Calculated properties

According to PET-OMAD-S (machine-learned potential), SrAg2Te2 (I4/mmm) has an elastic constant C44 of 14.04 GPa, a Poisson's ratio (Hill average) of 0.329, a longitudinal speed of sound in a polycrystal of 3.279 km/s, a transverse speed of sound in a polycrystal of 1.655 km/s and an elastic Debye temperature of 185.1 K.
According to DFT (PBEsol), a (001)-oriented slab of Sc4TiSb5 (about 14 Å thick ({100} on the underlying cubic axes)) has a lattice constant a of 4.062 Å, a mean distance to the nearest neighbour of 2.828 Å and a height between the outermost atoms of 11.74 Å.
At the HISS level, Sr3PdP4 (Immm) (remark: doubtful) shows a theoretical band gap of 0.33 eV.
According to r2SCAN meta-GGA, Cu2Co2TiSnSe8 (C2/m) has a density of 6.144 g/cm³, a mean distance to the nearest neighbour of 2.432 Å, a lattice constant a of 12.48 Å, a lattice constant b of 7.363 Å, a lattice constant c of 7.392 Å and a β of the conventional cell of 123.9 °.
According to r2SCAN meta-GGA, the SrAsH(110) surface (P21/m) (9.5 Å film) has a theoretical band gap of 1.25 eV.
According to MS-B86bl, a (100) film of TiPd (about 11 Å thick) has a density of states within about 0.2 eV of the Fermi level of 1.182 states/eV per atom.
At the r2SCAN meta-GGA level, the MoSi3C4(010) surface (Cm) (7.7 Å film) shows a density of states within about 0.2 eV of the Fermi level of 0.294 states/eV per atom.
At the DFT-LDA level, the Ti4CO(110) surface (I41md) (7.4 Å film) (remark: doubtful: it includes the strain energy of another functional's geometry) shows a surface energy of 3.24 J/m2.
According to r2SCAN meta-GGA, the ordered Ba0.5Sr0.5CuSi(11-20) surface (P-3m1) (4.1 Å film) has a density of states within about 0.2 eV of the Fermi level of 0.842 states/eV per atom.
According to HSE06 hybrid DFT, a neutral Ge interstitial in La2Pd3Ge5 (C2/c) (40-atom cell, from the pure elements) (remark: doubtful: it includes the strain energy of another functional's geometry) has a formation energy of 3.18 eV.
At the EAM (force field) level, Ta5WMo4 (P4/mmm) shows an elastic constant C44 of 102.7 GPa, a Poisson's ratio (Hill average) of 0.322, a longitudinal speed of sound in a polycrystal of 4.837 km/s, a transverse speed of sound in a polycrystal of 2.479 km/s and an elastic Debye temperature of 323.3 K.
According to r2SCAN+rVV10, scheelite-type CaMoO4 (I41/a) has a theoretical widest gap near the Fermi level of 3.767 eV and a theoretical gap between filled and empty levels of 3.767 eV. In experiments on it, the band gap is 4.76 eV (single crystal, optical absorption edge).
At the mTASK level, the dittmarite-type KH2MnPO5(100) surface (8.5 Å film) (remark: not the ground state) shows an ionization energy of 4.67 eV.
At the WC level, ordered CaPtIn1.5Ga0.5 (Cm) shows a density of states within about 0.4 eV of the Fermi level of 0.410 states/eV per atom.
At the PBEsol+D3(BJ) level, Ag7Sn (Fm-3m) (remark: doubtful) shows a density of states within about 0.4 eV of the Fermi level of 0.300 states/eV per atom.
According to DFT-LDA, an In-on-Ga substitution (InGa) (site 3 of 3) in Ga3AlNP3 (Pmm2) (1 in 12) (remark: doubtful: it includes the strain energy of another functional's geometry) has a substitution energy of 0.77 eV.
At the optPBE-vdW level, an I-on-Te substitution (ITe) (site 1 of 3) in Zn7S4Te3 (R3m) (1 in 9) (remark: doubtful: it includes the strain energy of another functional's geometry) shows a substitution energy of 0.56 eV.
At the DFT (PBEsol) level, a neutral Ga vacancy in CaGa2O4 (Fd-3m) (28-atom cell, from the pure elements) shows a formation energy of 8.96 eV.
According to r2SCAN meta-GGA, a neutral In vacancy (VIn) (site 1 of 7) in In7N6As (P1) (28-atom cell, from the pure elements) has a formation energy of 1.90 eV.
According to r2SCAN meta-GGA, the Mg3Sc4Al(110) surface (P4/mmm) (12.3 Å film) has a mean distance to the nearest neighbour of 3.016 Å, a distance between the film's outermost nuclei of 10.29 Å and a shortest distance between two atoms of 2.902 Å.
At the HSE06 hybrid DFT level, the Ni2Si(100) surface (P4/nmm) (11.9 Å film) shows a work function of 4.71 eV. In experiments on Ni2Si (Pnma), the work function is 4.9 eV.
According to DFT (PBEsol), Mg3Y3Cu2Ga (P-62m) has a formation energy of -0.27 eV/atom.
According to HISS+SOC, the CuGe2As3(010) surface (Imm2) (11.8 Å film) has a theoretical band gap of 0.00 eV.
At the DFT (PBEsol) level, the (010) surface of CuAlSSe (Cc) (7.6 Å film) shows an electron affinity of 3.95 eV.
According to GAM, Sr2CN2F2 (P-3m1) (remark: doubtful: it includes the strain energy of another functional's geometry) has a formation energy of -2.11 eV/atom.
According to DFT (PBEsol), a neutral In vacancy (VIn) (site 2 of 3) in ordered Sc0.125In0.75Ga0.125N (C2/m) (32-atom cell, from the pure elements) has a formation energy of 4.44 eV.
According to HSEsol, LiMoOsAl (F-43m) has a density of states within about 0.2 eV of the Fermi level of 0.056 states/eV per atom.
According to DFT (PBEsol), the (10-11) surface of Ir4Rh (R-3m) (4.7 Å film) has a density of states within about 0.2 eV of the Fermi level of 1.480 states/eV per atom.
According to PET-OMat-S (machine-learned potential), TaCo4Al3 (I4/mmm) has a shear modulus (Hill average) of 82.33 GPa, a Young's modulus (Hill average) of 214.1 GPa, an elastic constant C11 of 320.3 GPa, an elastic constant C12 of 71.10 GPa, an elastic constant C13 of 146.2 GPa and an elastic constant C33 of 238.3 GPa.
According to r2SCAN+rVV10, an isolated sheet of CdMn2Br6 has a largest spin moment on one atom of 4.614 μB.
At the TPSS level, the ordered Ga0.2Al0.8P0.8As0.2(100) surface (Imm2) (7.8 Å film) shows an electron affinity of 4.20 eV.
At the HSE06 hybrid DFT level, the ZrMoN2(010) surface (Pnma) (4.5 Å film) (remark: doubtful: it includes the strain energy of another functional's geometry) shows a surface energy of 2.47 J/m2.